DFT (PBEsol) gives MgCd₃Zn₃Te₇ (space group R3m) a calculated band gap of 0.82 eV.
HSEsol gives Ti₂HgI₃Br (space group Cm) a calculated band gap of 0.37 eV.
hybrid DFT (HSE06) gives SrAl₄S₇ (space group C2/c) (+2% [010] uniaxial strain) a calculated band gap of 3.80 eV.
GLLB-SC predicts that GaAl₂N₃ (space group Cmc2₁) has a calculated band gap of 5.35 eV. When GaAl2N3 (alloy, P63mc) is measured, the band gap is 4.87 eV (film, optical transmittance and reflectance).